Simulation summary

Formula	Symmetry	Theory	Energy of formation [eV/atom]	measured
half-Heusler LiMgP	-	DFT-r2SCAN	-0.9	-
rhombohedral SmOCl	#166	r2SCAN+rVV10	-3.4	SmOCl (P4/nmm): formation enthalpy -994.9 kJ/mol (powder, average of published experimental values)
tetragonal La2Lu4Pd2Ag3	#139	DFT-r2SCAN	-0.5	-
cubic K4TaSe4F	#215	DFT-r2SCAN	-1.6	-
orthorhombic ScRhH3	#62	DFT-r2SCAN	-0.6	-
monoclinic KNb3S6	#11	DFT-PBEsol	-1.3	-
orthorhombic Na2PdTe2	#36	DFT-r2SCAN	-0.8	-
hexagonal K2Al2As2O7	#186	r2SCAN+rVV10	-2.3	-
monoclinic Cd2As3I	#15	DFT-HSE06	-0.3	-
tetragonal MgRhH	#139	r2SCAN+rVV10	-0.5	-
cubic perovskite PbTiO3	-	DFT-HSE06	-2.3	PbTiO3 (macedonite, P4mm): formation enthalpy -1198.7 kJ/mol, or -2.4847 eV/atom (298.15 K)
orthorhombic PdPS	#60	r2SCAN+rVV10	-0.5	-
orthorhombic CsLi4Cl5	#38	DFT-r2SCAN	-2.1	-
cubic Rb2TlInBr6	#225	r2SCAN+rVV10	-1.4	-
TbHg6Tl	Fm-3m	DFT-r2SCAN	-0.2	-
tetragonal Ba(N3)I	#129	DFT-r2SCAN	-0.8	-
AcZnPO	P4/nmm	DFT-r2SCAN	-2.1	-
hexagonal RaGaSiH	#186	DFT-r2SCAN	-0.4	-
cubic Na3AuO	#221	DFT-r2SCAN	-0.9	-
Li4MoO5	Cc	DFT-r2SCAN	-2.3	-
trigonal ZrSeS	#164	r2SCAN+rVV10	-1.7	-
orthorhombic Pt2GaAl3	#71	r2SCAN+rVV10	-0.8	-
cubic CaPtH3	#221	DFT-PBE	-0.5	-
hexagonal Zr5Sn3Si	#193	DFT-r2SCAN	-0.8	-
monoclinic PdZr2Se2S2	#6	DFT-r2SCAN	-1.4	-
orthorhombic Pt3Ga2Al3Si	#44	DFT-PBEsol	-0.7	-
tetragonal Cs2In3	#139	DFT-r2SCAN	-0.3	-
monoclinic Sr2SnB6S12	#9	DFT (LDA)	-0.8	-
Au4Sn5	R3m	r2SCAN+rVV10	-0.1	-
tetragonal ZrNi4P2	#136	r2SCAN+rVV10	-0.9	-
rhombohedral MgMo3N4	#166	DFT-r2SCAN	-0.8	-
tetragonal PdPtBe	#123	DFT-r2SCAN	-0.5	-